According to PBEsol, rhombohedral C₄Si (R-3m, rhombohedral) has a Debye temperature (elastic) of 1500 K.
According to PBE, GaAl3S6 (R3) has a Debye temperature (elastic) of 482.0 K.
According to PBEsol, ScInN2 (R-3m) has a Debye temperature (elastic) of 594.5 K.
According to PW91, wurtzite indium phosphide has a Debye temperature (elastic) of 290.5 K. Measurements on InP (cubic, F-43m) find a Debye temperature of 420 K (300 K).
At the PBEsol level, monoclinic ordered In₀.₇₅Ga₀.₂₅N (Pm, monoclinic) shows a Debye temperature (elastic) of 413.3 K.
At the r2SCAN level, nickel (fcc (A1) input geometry) shows a Debye temperature (elastic) of 515.3 K. Experiment gives it a Debye temperature of 450 K (face-centered cubic, calorimetric, low-temperature specific heat).
At the r2SCAN+D3(BJ) level, trigonal Au₂ScGaS₄ (gold scandium gallium sulfide) (P-3m1, trigonal) shows a Debye temperature (elastic) of 228.1 K.
According to PBE, rhombohedral Be₂Cd₂SeTe₃ (R3m, rhombohedral) has a Debye temperature (elastic) of 223.3 K.
According to PBE, orthorhombic CaPbTi₂O₆ (calcium lead titanium oxide) (Pmm2, orthorhombic) has a Debye temperature (elastic) of 378.9 K.
At the SevenNet-0 (machine-learned potential) level, rhombohedral intermetallic NiAg (R-3m, rhombohedral) shows a Debye temperature (elastic) of 279.2 K.
At the PBE level, monoclinic HfGe₂SiO₈ (P2, monoclinic) shows a Debye temperature (elastic) of 553.1 K.
According to LDA, orthorhombic BaSrZrTiO₆ (Pmm2, orthorhombic) has a Debye temperature (elastic) of 552.7 K.